DFT results

Pb7HgTe8 (Pmmm, #47) by GFN1-xTB (tight binding) (remark: without LO-TO splitting) → highest Γ-point phonon frequency 171 cm-1
MoN2 (P63/mmc, #194) by DFT-PBEsol (remark: without LO-TO splitting) → highest Γ-point phonon frequency 1138 cm-1
ordered MgS0.5Te0.5 (P3m1, #156) by PET-MAD-S 1.6 (machine-learned potential) (remark: without LO-TO splitting) → highest Γ-point phonon frequency 388 cm-1
MgSnSbBi (R3m, #160) by DFT-PBEsol (remark: without LO-TO splitting) → highest Γ-point phonon frequency 266 cm-1
Y3Sc2InN6 (C2/m), +1.2% uniaxial strain along [010] by DFT (r2SCAN) (remark: without LO-TO splitting) → highest Γ-point phonon frequency 605 cm-1
WN2 (P-6m2, #187), -2.4% biaxial strain in the (10-10) plane by DFT (r2SCAN) (remark: without LO-TO splitting) → highest Γ-point phonon frequency 1202 cm-1
In2Al3Sb4As (R3m) by DFT (r2SCAN) (remark: without LO-TO splitting) → highest Γ-point phonon frequency 355 cm-1
AsF3 (Ama2, #40) by HSE06+D3 (remark: without LO-TO splitting) → highest Γ-point phonon frequency 704 cm-1
AgInTe2 (I-42m, #121), +0.5% biaxial strain in the (110) plane by DFT (r2SCAN) (remark: without LO-TO splitting) → highest Γ-point phonon frequency 207 cm-1; vs experiment: unstrained AgInTe2 (I-42d): highest zone-centre phonon = 168 cm⁻¹ (far-infrared reflectivity)
ordered Mo2CSi0.5Ge0.5 (P-6m2, #187) by PET-OMat-S (machine-learned potential) (remark: without LO-TO splitting) → highest Γ-point phonon frequency 568 cm-1
AuBiOTe (P4/nmm, #129), on the lattice of AgBiOTe by DFT (r2SCAN) (remark: without LO-TO splitting) → highest Γ-point phonon frequency 350 cm-1
NbRu3Co2 (P-6m2) by SevenNet-0 (machine-learned potential) (remark: without LO-TO splitting) → highest Γ-point phonon frequency 254 cm-1
Cu2CdSiSeTe3 (Cm, #8), -3% uniaxial strain along [100], other dimensions held by HISS (remark: without LO-TO splitting) → highest Γ-point phonon frequency 416 cm-1
CaAgAsO4 (I-4) by DFT-PBEsol (remark: without LO-TO splitting) → highest Γ-point phonon frequency 785 cm-1
Ca3PbF8 (Pm-3m, #221) by DFT (r2SCAN) (remark: without LO-TO splitting) → highest Γ-point phonon frequency 397 cm-1
MgZrCo (Cmcm, #63), at 9 GPa by EAM (force field) (remark: doubtful: it relaxed to a cell whose proportions differ from the given one's by over 8%; without LO-TO splitting) → highest Γ-point phonon frequency 401 cm-1
Ti2GaN (R-3m), at 10 GPa by DFT (r2SCAN) (remark: without LO-TO splitting) → highest Γ-point phonon frequency 637 cm-1
IrPS (P213), +3.6% uniaxial strain along [001] by HSE03 (remark: without LO-TO splitting) → highest Γ-point phonon frequency 479 cm-1
LiIBr2 (P63/mmc, #194) by hybrid DFT (HSE06) (remark: without LO-TO splitting) → highest Γ-point phonon frequency 253 cm-1
PdNi2Ga (P4/mmm) by HSEsol (remark: without LO-TO splitting) → highest Γ-point phonon frequency 254 cm-1
TiGe3C4 (R3m, #160) by GFN1-xTB (tight binding) (remark: without LO-TO splitting) → highest Γ-point phonon frequency 738 cm-1
CsCoS2 (Immm, #71), -3.6% uniaxial strain along [001] by DFT-PBEsol (remark: without LO-TO splitting) → highest Γ-point phonon frequency 419 cm-1
ScInSSe (R3m, #160) by PET-OMat-S (machine-learned potential) (remark: without LO-TO splitting) → highest Γ-point phonon frequency 279 cm-1
SeO2 (Pmc21, #26), +3% uniaxial strain along [010] by r2SCAN+D3(BJ) (remark: without LO-TO splitting) → highest Γ-point phonon frequency 931 cm-1
Cr3N2 (R-3m, #166), -2.4% uniaxial strain along [1-100], other dimensions held by DFT (r2SCAN) (remark: without LO-TO splitting) → highest Γ-point phonon frequency 652 cm-1
Ta2W2Ti (C2/m, #12) by hybrid DFT (HSE06) (remark: without LO-TO splitting) → highest Γ-point phonon frequency 221 cm-1
MoNiCu (P-6m2, #187) by DFT-PBEsol (remark: without LO-TO splitting) → highest Γ-point phonon frequency 299 cm-1
SrCaGa (P4/nmm, #129) by PET-MAD-S 1.6 (machine-learned potential) (remark: without LO-TO splitting) → highest Γ-point phonon frequency 209 cm-1
Cd3ZnO4 (P-43m), -0.5% biaxial strain in the (110) plane by WC (remark: without LO-TO splitting) → highest Γ-point phonon frequency 515 cm-1
lithium niobate-type MgTiO3, -0.5% uniaxial strain along [0001] by DFT (r2SCAN) (remark: without LO-TO splitting) → highest Γ-point phonon frequency 794 cm-1; vs experiment: unstrained MgTiO3 (R-3): highest zone-centre phonon = 714 cm⁻¹ (powder, 293 K, Raman spectroscopy)
Mg2PtO4 (Cmmm) by SevenNet-l3i5 (machine-learned potential) (remark: without LO-TO splitting) → highest Γ-point phonon frequency 579 cm-1
HgMg5S4Te2 (R3) by HISS (remark: without LO-TO splitting) → highest Γ-point phonon frequency 355 cm-1